Q: What does GGA-PBEsol give for trigonal TaNbC2 (space group P-3m1, #164)?
A: The atomic volume is 11.6 Å3/atom.

Q: What does GGA-PBE give for wurtzite boron nitride (pressure: 16 GPa)?
A: The atomic volume is 5.7 Å3/atom.
In the lab, BN (F-43m) at ambient pressure shows a volume of 5.91 Å³/atom (diffraction).

Task: estimate the WC result for hexagonal niobium diboride (uniaxial strain ε = +0.5% along [0001]).
Answer: atomic volume 9.1 Å3/atom

Q: What does PET-OMAD-S (machine-learned potential) give for tetragonal AgTlSe2 (space group I-42d, #122)?
A: The atomic volume is 28.4 Å3/atom.
When AgTlSe2 (P-31m) is measured, the volume is 28.01 Å³/atom (diffraction).

Task: estimate the GGA-PBEsol result for zinc-blende ZnS (space group F-43m, #216) (-3% isotropic strain within the (001) plane).
Answer: atomic volume 18.7 Å3/atom
Measurements on unstrained ZnS (F-43m) find a volume of 20.51 Å³/atom (diffraction).

Task: estimate the GGA-PBEsol result for HfOS (space group P213) (remark: doubtful).
Answer: atomic volume 14.9 Å3/atom

Task: estimate the vdW-DF-cx result for antifluorite lithium selenide (space group Fm-3m, #225) (pressure: 2 GPa).
Answer: atomic volume 17.3 Å3/atom
As measured, Li2Se (Fm-3m) at ambient pressure has a volume of 18.05 Å³/atom (diffraction).

Q: What does revTPSS give for In2PAs (space group P3m1)?
A: The atomic volume is 27.2 Å3/atom.

Q: What does GGA-PBEsol give for LiAg3Cl4 (space group Pm-3m)?
A: The atomic volume is 19.7 Å3/atom.

Task: estimate the GGA-PBEsol result for fcc Ca (space group Fm-3m) (+2% biaxial strain in the (111) plane).
Answer: atomic volume 41.7 Å3/atom
As measured, unstrained Ca (Fm-3m) has a volume of 43.93 Å³/atom (298 K, diffraction).

Task: estimate the DFT-LDA result for matlockite-type BaFCl (space group P4/nmm, #129) (pressure: 1.5 GPa).
Answer: atomic volume 21.2 Å3/atom
Experimentally, BaFCl (P4/nmm) at ambient pressure has a volume of 23.56 Å³/atom (diffraction).

Task: estimate the MACE-MPA-0 (machine-learned potential) result for rhombohedral PtAl (space group R-3m, #166).
Answer: atomic volume 15.0 Å3/atom

Q: What does PET-OMAD-S (machine-learned potential) give for beta-sodium azide (pressure: 1.5 GPa)?
A: The atomic volume is 13.8 Å3/atom.

Q: What does r2SCAN meta-GGA give for B2 PdCu (space group Pm-3m, #221) (+2.4% isotropic strain within the (001) plane)?
A: The atomic volume is 13.4 Å3/atom.
In the lab, unstrained PdCu (Pm-3m) shows a volume of 13.34 Å³/atom (diffraction).

Task: estimate the PET-OMAD-S (machine-learned potential) result for tetragonal GeSi5 (space group I-4m2, #119).
Answer: atomic volume 20.4 Å3/atom

Q: What does MACE-MPA-0 (machine-learned potential) give for hexagonal RhRu3 (space group P-6m2, #187)?
A: The atomic volume is 13.9 Å3/atom.